Sn4C5 [C2/m] by SevenNet-l3i5 (machine-learned potential) => K0 120 GPa
tetragonal Au4Ge [I4/m, no. 87] by PET-OMAD-S (machine-learned potential) => K0 135 GPa
tetragonal Ni4Ag5 [I4/mmm, no. 139] by EAM (force field) => K0 117 GPa
hexagonal Sc3As2Se [P6_3/mmc, no. 194] by PET-OMat-S (machine-learned potential) => K0 80 GPa
cubic ZrCo5 [F-43m, no. 216] by MACE-MPA-0 (machine-learned potential) => K0 184 GPa
rhombohedral Co3Zn4 [R-3m, no. 166] by r2SCAN (remark: doubtful: the cells may differ in a second way, such as a distortion that only some of them made, so their differences needn't come from the stated change) => K0 127 GPa
hexagonal titanium diboride (TiB2) [P6/mmm, no. 191], on the lattice of CrB2 by PBEsol => K0 421 GPa [experiment: unstrained TiB2 (P6/mmm): bulk modulus 247.5 GPa]
cubic Mo3Cu [Pm-3n, no. 223] by PET-OMAD-S (machine-learned potential) => K0 231 GPa